Calculated properties

* MnNi2Al4 in R-3m, rhombohedral, lattice fixed to that of MnPt2Al4: r2SCAN+rVV10 theoretical band gap 0.00 eV
* LaScCu2O4 in P-3m1, trigonal: GAM theoretical band gap 2.36 eV
* LiNbIrAl in P4_222, tetragonal: HSE06 hybrid DFT theoretical band gap 0.00 eV
* cubic ReO3: DFT-LDA theoretical band gap 0.00 eV; vs lab value: band gap 0 eV (a metal, no gap)
* PbSn4HgSe6 in P2/m, monoclinic, (010)-plane biaxial strain: +1%: v2-sregTM theoretical band gap 0.00 eV
* SrTiO3 in I4/m, tetragonal, (001) biaxial strain, ε_∥ = +2%, ε_⊥ = 0: WC theoretical band gap 3.01 eV; vs lab value: SrTiO3 (perovskite): band gap 3.2 eV (n-type anode, band-gap light photon energy)
* HfSn3S7Se in R3m, rhombohedral, (0001)-plane biaxial strain: -1.6%: AM05 theoretical band gap 0.53 eV
* Kr in Im-3m: rMS-RPBEl theoretical band gap 8.45 eV; vs lab value: Kr (solid, Fm-3m): band gap 11.7 eV